First-principles data

Crystal & Space group & Theory & Remark & Result & observed \\
\hline
Gd15Cu16SbO48 & Cm & HSE06 hybrid DFT & the magnetic order is undecided & largest atomic moment 6.88 μB; magnetisation 0.83 T & - \\
Ti$_6$Al$_7$ & R$\bar{3}$m, rhombohedral & r2SCAN meta-GGA & the magnetic order is undecided & largest atomic moment 0.41 μB; magnetisation 0.00 T; size of the spin polarisation at Fermi level 0.00 % & - \\
Sc$_2$Sb & P4/nmm, tetragonal & r2SCAN+rVV10 & the magnetic order is undecided & largest atomic moment 0.31 μB; magnetisation 0.07 T; size of the spin polarisation at Fermi level 11 %; lead of parallel spins over the best other order 2 meV per magnetic atom & - \\
Ni$_8$Sn & I4/mmm, tetragonal & r2SCAN meta-GGA & - & largest atomic moment 0.66 μB; magnetisation 0.47 T; size of the spin polarisation at Fermi level 60 %; lead of parallel spins over the best other order 26 meV per magnetic atom & - \\
CoMnAs2O6 & C2/c & r2SCAN+U & the magnetic order is undecided & largest atomic moment 2.69 μB; magnetisation 0.56 T; lead of parallel spins over the best other order 0.0 meV per magnetic atom & - \\
CeFeGe$_3$ & I4mm, tetragonal & r2SCAN meta-GGA & - & largest atomic moment 1.44 μB; magnetisation 0.01 T; size of the spin polarisation at Fermi level 34 % & - \\
Ni$_3$Pt$_4$ & R3, rhombohedral & DFT (PBEsol) & - & largest atomic moment 0.74 μB; magnetisation 0.41 T; size of the spin polarisation at Fermi level 50 %; lead of parallel spins over the best other order 34 meV per magnetic atom & - \\
Pu$_2$Tl$_3$ & I4/mmm, tetragonal & r2SCAN meta-GGA & - & largest atomic moment 5.58 μB; magnetisation 0.00 T; size of the spin polarisation at Fermi level 0.00 %; lead of parallel spins over the best other order -36 meV per magnetic atom & - \\
MnPd$_5$Si & P4/mmm, tetragonal & r2SCAN meta-GGA & the magnetic order is undecided & largest atomic moment 4.19 μB; magnetisation 0.00 T; size of the spin polarisation at Fermi level 0.00 %; lead of parallel spins over the best other order -2 meV per magnetic atom & - \\
GdCu$_2$ & Imma, orthorhombic & r2SCAN meta-GGA & - & largest atomic moment 7.12 μB; magnetisation 0.00 T; size of the spin polarisation at Fermi level 0.00 %; lead of parallel spins over the best other order -6 meV per magnetic atom & - \\
KMn5(SeO3)6 & C2/c & r2SCAN+U & - & largest atomic moment 4.23 μB; magnetisation 0.00 T; lead of parallel spins over the best other order -5 meV per magnetic atom & - \\
Ba$_2$VS$_4$ & Pnma, orthorhombic & r2SCAN meta-GGA & the magnetic order is undecided & largest atomic moment 0.86 μB; magnetisation 0.06 T; size of the spin polarisation at Fermi level 100 %; lead of parallel spins over the best other order 4 meV per magnetic atom & - \\
3R-AgNiO$_2$ & R$\bar{3}$m, rhombohedral & r2SCAN meta-GGA & the magnetic order is undecided & largest atomic moment 0.98 μB; magnetisation 0.26 T; size of the spin polarisation at Fermi level 100 %; lead of parallel spins over the best other order 1 meV per magnetic atom & AgNiO2 (2H hexagonal, charge-ordered sqrt3 x sqrt3 cell, P6322): ordered moment 1.522 μB (for Ni, 4 K, neutron powder diffraction) \\
UHf$_4$N$_6$ & Cmcm, orthorhombic & r2SCAN meta-GGA & - & largest atomic moment 1.79 μB; magnetisation 0.00 T; size of the spin polarisation at Fermi level 0.00 %; lead of parallel spins over the best other order -26 meV per magnetic atom & - \\
HfTiN & P4/nmm, tetragonal & r2SCAN meta-GGA & - & largest atomic moment 0.41 μB; magnetisation 0.00 T; size of the spin polarisation at Fermi level 0.00 %; lead of parallel spins over the best other order -9 meV per magnetic atom & - \\
Tm$_6$NiTe$_2$ & P$\bar{6}$2m, hexagonal & r2SCAN meta-GGA & 4f moments left out; the magnetic order is undecided & largest atomic moment 0.12 μB; magnetisation 0.09 T; size of the spin polarisation at Fermi level 19 %; lead of parallel spins over the best other order 2 meV per magnetic atom & - \\